Computed values

Task: estimate the r2SCAN result for Rb2Ag3P2 (P3m1).
Answer: volume per atom 29.3 A^3/atom

Task: estimate the r2SCAN result for W₂CaB₆ (#71).
Answer: volume per atom 10.4 A^3/atom

Task: estimate the r2SCAN result for CuK₂Sb (#63).
Answer: volume per atom 32.5 A^3/atom

Task: estimate the PBE result for perovskite PdCaH₃.
Answer: volume per atom 10.3 A^3/atom

Task: estimate the r2SCAN result for Na₃Ti₂O₁₀P₂F (#42).
Answer: volume per atom 12.1 A^3/atom

Q: What does r2SCAN give for HgTl₂S₂ (#12)?
A: The volume per atom is 30.2 A^3/atom.

Task: estimate the r2SCAN+D4 result for ordered Ga₀.₅Al₀.₅F₂ (#123).
Answer: volume per atom 13.2 A^3/atom

Q: What does r2SCAN+rVV10 give for PbI₂ (#60)?
A: The volume per atom is 44.0 A^3/atom.
In the lab, PbI2 (R-3m) shows a volume of 41.84 Å³/atom (diffraction).

Task: estimate the r2SCAN result for TiW3P4 (Pm).
Answer: volume per atom 14.8 A^3/atom

Task: estimate the r2SCAN+rVV10 result for OsRuLaGe₂ (#119).
Answer: volume per atom 18.6 A^3/atom

Task: estimate the r2SCAN+rVV10 result for HfSc₃Se₅ (#8).
Answer: volume per atom 21.6 A^3/atom

Q: What does r2SCAN+rVV10 give for ordered KSn₀.₅Ge₀.₅Sb (#160)?
A: The volume per atom is 33.8 A^3/atom.

Task: estimate the r2SCAN+rVV10 result for NaRb₂SbCl₆ (#225).
Answer: volume per atom 29.6 A^3/atom

Task: estimate the r2SCAN result for Zr5Sn3O (P63/mcm).
Answer: volume per atom 19.8 A^3/atom

Q: What does r2SCAN give for ZrSi₂ (#70)?
A: The volume per atom is 16.6 A^3/atom.
In the lab, ZrSi2 (Cmcm) shows a volume of 16.71 Å³/atom (diffraction).

Task: estimate the r2SCAN result for Sc2Zr5Ir3 (P4/mbm).
Answer: volume per atom 21.1 A^3/atom

Q: What does r2SCAN+rVV10 give for Hf₂KS₄ (#10)?
A: The volume per atom is 24.6 A^3/atom.

Q: What does r2SCAN+rVV10 give for RaBa3Nb2O9 (P63/m)?
A: The volume per atom is 17.6 A^3/atom.

Task: estimate the r2SCAN+rVV10 result for AcTlTe₂ (#123).
Answer: volume per atom 34.5 A^3/atom

Task: estimate the PBEsol result for AlLaGeH (#129).
Answer: volume per atom 17.3 A^3/atom

Task: estimate the r2SCAN result for BAsO₃ (#4).
Answer: volume per atom 14.8 A^3/atom

Q: What does r2SCAN+rVV10 give for GeP₂ (#113)?
A: The volume per atom is 20.7 A^3/atom.

Task: estimate the HSE06 result for Sn₂La₃Na₃Se₈ (#5).
Answer: volume per atom 28.2 A^3/atom

Q: What does r2SCAN give for TiCrH4 (R-3m)?
A: The volume per atom is 7.0 A^3/atom.